{"compound": "BGaP₂", "space_group": "R3m", "system": "-4.5% (0001) biaxial strain", "method": "PBEsol+D3", "volume [Å³/atom]": 14.7}
{"compound": "Ca₂NbO₆Sc", "space_group": "P4/mmm", "system": "3 GPa", "method": "MACE-MPA-0 (machine-learned potential)", "volume [Å³/atom]": 13.0}
{"compound": "CNTa₂", "space_group": "P4/mmm", "method": "PET-OMAD-S (machine-learned potential)", "volume [Å³/atom]": 10.7}
{"compound": "titania", "space_group": "P4₂/nmc", "method": "MACE-MPA-0+D3(BJ) (machine-learned potential)", "volume [Å³/atom]": 10.0, "observed": "TiO2 (P42/mnm): volume 10.38 Å³/atom (diffraction)"}
{"compound": "B₃FeN₄", "space_group": "P6̄m2", "system": "1.5 GPa", "method": "vdW-DF-cx", "volume [Å³/atom]": 9.4}
{"compound": "MgTiO3", "space_group": "C2/m", "system": "+3% biaxial strain in the (001) plane", "method": "r2SCAN", "volume [Å³/atom]": 10.8, "observed": "unstrained MgTiO3 (R-3): volume 10.26 Å³/atom (diffraction)"}
{"compound": "CdZn3S2Se2", "space_group": "Cmm2", "system": "+1.6% biaxial strain in the (100) plane", "method": "PBEsol+D3", "volume [Å³/atom]": 22.3}
{"compound": "AsGa₃PSb", "space_group": "P3m1", "method": "revPBE", "volume [Å³/atom]": 25.3}